SrCu2SiS4 (I-42m, #121) | SevenNet-0 (machine-learned potential) | elastic constant C44 19.40 GPa | Poisson's ratio (Hill average) 0.378 | longitudinal speed of sound in a polycrystal 4.396 km/s | transverse speed of sound in a polycrystal 1.950 km/s | elastic Debye temperature 241.9 K
Nb3CuAu2Zn6 (Cmmm, #65) | vdW-DF2 | density of states within about 0.4 eV of the Fermi level 0.462 states/eV per atom
ZnS (P3m1, #156), [0001], [1-100] shear strain component = +3.6% | DFT-r2SCAN | lowest optical phonon at the zone centre (negative if imaginary) 33.48 cm⁻¹ | mean electronic relative permittivity 5.414 | long-wavelength refractive index (mean over directions) 2.327; vs experiment: unstrained ZnS (cubic, F-43m): refractive index = 2.36 (polycrystal, at 600 nm, CVD, hot isostatically pressed, multispectral grade); unstrained ZnS (zincblende, F-43m): electronic permittivity = 5.07
tetragonal GeP (I4mm) | mBEEF | density of states within about 0.4 eV of the Fermi level 0.198 states/eV per atom
Ba2MgS2Br2 (I4/mmm, #139), (100) plane strained biaxially by -1% | DFT-r2SCAN | static permittivity 12.5
W2IrCo (I4/mmm, #139) | DFT-r2SCAN | volume 13.9 Å³/atom
La2Sc2AlN5 (R3m) | DFT-PBEsol | energy of formation -1.38 eV/atom
Ca3GeF2 (Cmcm, #63), at the lattice parameters of Ca3SnF2 | r2SCAN+rVV10 | calculated band gap 1.03 eV
ZrZnGa (C2/m, #12) | DFT-HSE06 | volume 17.2 Å³/atom
SnZrCl6 (R-3, #148) | HSEsol | lowest optical phonon at the zone centre (negative if imaginary) 48.43 cm⁻¹
La3AlC (Pm-3m) | DFT-HSE06 | energy of formation -0.27 eV/atom
V2Al3 (C2/m, #12), uniaxial strain ε = +2% along [001] | MN15-L | density of states within about 0.2 eV of the Fermi level 0.336 states/eV per atom
ScNiCu (Imma, #74) | DFT-r2SCAN | energy of formation -0.37 eV/atom
SrPdSb (P6_3/mmc, #194) | PBEsol+SOC | calculated band gap 0.00 eV
NiO (R-3m, #166), uniaxial strain ε = -1.5% along [11-20] | DFT-PBEsol | volume 8.7 Å³/atom; vs experiment: unstrained NiO (Fm-3m): volume = 9.08 Å³/atom (diffraction)
ordered Sn0.5Ge1.5C (P3m1, #156) | DFT-PBEsol | density of states within about 0.2 eV of the Fermi level 0.150 states/eV per atom | shear modulus (Hill average) 51.57 GPa | Young's modulus (Hill average) 131.8 GPa | elastic constant C11 157.7 GPa | elastic constant C12 64.11 GPa | elastic constant C13 57.50 GPa
SnSTe (P6_3mc, #186), +2% uniaxial deformation along [1-100], cell otherwise fixed | HSE03+SOC | density of states within about 0.2 eV of the Fermi level 0.143 states/eV per atom
LaScPt2Ga2 (P-3m1, #164) | PET-MAD-S 1.6 (machine-learned potential) | shear modulus (Hill average) 30.07 GPa | Young's modulus (Hill average) 81.48 GPa | elastic constant C11 178.0 GPa | elastic constant C12 99.97 GPa | elastic constant C13 56.38 GPa | elastic constant C33 108.1 GPa
Ru4NiPd3Si4 (I-42m, #121) | DFT-r2SCAN | net moment 0.32 μB/atom
ordered Sc0.5Al0.5N (P3m1, #156) | GW (G₀W₀@HSE06) | calculated band gap 4.74 eV
SrMoO4 (C2/c), on the lattice of HgMoO4 | DFT-r2SCAN | static permittivity 20.4; vs experiment: unstrained SrMoO4 (I41/a): static permittivity = 9.49 (ceramic, microwave frequency)
Ni3In (P6_3/mmc, #194) | DFT-r2SCAN | lowest optical phonon at the zone centre (negative if imaginary) 85.42 cm⁻¹
LuGa3Al2 (P-3m1, #164) | DFT-PBEsol (remark: doubtful: two programs disagree under PBEsol) | resistivity times mean free path, ρλ (along c) 29.32 10⁻¹⁶ Ω m²
YSF (Pnma, #62), (001) plane strained biaxially by -3% | r2SCAN+D3(BJ) | calculated band gap 3.32 eV
NaLuO2 (P63/mmc), at 6 GPa | N12 | volume 12.5 Å³/atom
BaCd2O3 (P-3m1) | DD-r2SCANH | calculated smallest direct gap 2.788 eV
TaPd2Pt (P4/mmm, #123), at the lattice parameters of VPd2Pt | DFT-r2SCAN | density of states within about 0.2 eV of the Fermi level 1.272 states/eV per atom | mean Fermi velocity 2.506 10⁵ m/s
VPt (P4/mmm), +3% biaxial strain in the (100) plane | HSE12s | calculated band gap 0.00 eV
MoWAl (Cmcm) | DFT-PBEsol | calculated band gap 0.00 eV
RuAl2 (Fddd) | r2SCANh | calculated band gap 0.60 eV; vs experiment: band gap = 0.3 eV (polycrystal, 95% dense, Arrhenius fit of resistivity above 500 K)
kesterite Cu2CdGeS4 | r2SCAN+rVV10 | calculated smallest direct gap 0.803 eV; vs experiment: Cu2CdGeS4 (orthorhombic wurtzite-like, Pmn21): band gap = 2.05 eV (quoted from earlier experiment)
ordered Ba0.5Sr0.5CaOTe (P3m1, #156) | DFT-r2SCAN | volume 29.6 Å³/atom